Formula & Symmetry & System & Theory & Remark & Calculated minimum direct energy gap [eV] & measured \\
\hline
fluorite hafnium oxide & - & - & PBE0@PBE & - & 6.323 & HfO2 (monoclinic, P21/c): smallest direct gap = 5.61 eV (powder, 300 K, diffuse reflectance) \\
Ga4Tl4Se6TeS & #38 & - & r²SCAN & - & 0.938 & - \\
YScN2 & P4/mmm & -4.5% uniaxial strain along [100] & r²SCAN & - & 0.228 & - \\
Al4Te2SeS & #6 & - & PBE0 & - & 2.905 & - \\
Al3P2As & #156 & +2.4% (0001) biaxial strain & DFT-LDA & - & 2.007 & - \\
beta-quartz silica & - & P = 10 GPa & GGA-PBE & - & 5.841 & SiO2 (P42/mnm) at ambient pressure: optical gap = 8.75 eV (single crystal, 290 K, optical absorption threshold) \\
SrAs2O6 & #162 & - & HSE06@PBE & - & 5.241 & - \\
Hf3S4Se2 & #164 & - & PBE+D3(BJ) & doubtful: the gap is so narrow that the bands may be crossed or inverted & 0.969 & - \\
AlGa2SbAs2 & #8 & +2% (001) biaxial strain & HSE06@PBE & - & 1.076 & - \\
TiCl4 & P2/c & - & DFT-LDA & - & 2.336 & - \\
Ga4InAlAs6 & #8 & +2.4% (001) biaxial strain & PBE0@PBE & doubtful: a single step from semilocal orbitals may not be sound here & 1.355 & - \\
HfSr2GeO6 & #225 & - & HSE & - & 5.912 & - \\